DFT results

## V2S3Se, nanosheet, +2% biaxial strain in its plane
r2SCAN+rVV10 results
computed E_gap: 0.4 eV

## cubic SrF2 [Fm-3m]
vdW-DF-C09 results
computed E_gap: 7.0 eV

## Ba3Ti2SnO9 [P4/mmm]
DFT (LDA) results
computed E_gap: 1.8 eV

## CdHgZnS3 (cadmium mercury zinc sulfide) [P3m1], +2% biaxial strain in the (0001) plane
PBE0@PBE results
computed E_gap: 2.1 eV

## GeSiC2 [R3m]
DFT-r2SCAN results
computed E_gap: 1.8 eV

## Ge4S2SeTe [Pm], +3% biaxial strain in the (001) plane, other dimensions held
GW (G₀W₀@PBEsol) results
computed E_gap: 1.1 eV

## WMoO6 (tungsten molybdenum oxide) [P4/mmm], at 6 GPa
DFT-PBEsol results
computed E_gap: 0.0 eV

## HfTiB4 (hafnium titanium boride) [P6/mmm], +3.6% uniaxial strain along [0001]
DFT-r2SCAN results
computed E_gap: 0.0 eV

## BiSH [P4/nmm]
revPBE results
computed E_gap: 0.5 eV

## HfZrTi2O8 [Pm], -1% uniaxial strain along [001]
DFT-PBEsol results
computed E_gap: 3.3 eV

## Ga5P2As3 [R3m]
DFT (LDA) results
computed E_gap: 0.7 eV
measured: GaAs0.6P0.4 (alloy, F-43m): band gap 1.91 eV (300 K)

## Ti2GeO6 [C222], +2.4% uniaxial strain along [100]
HSEsol results
computed E_gap: 5.4 eV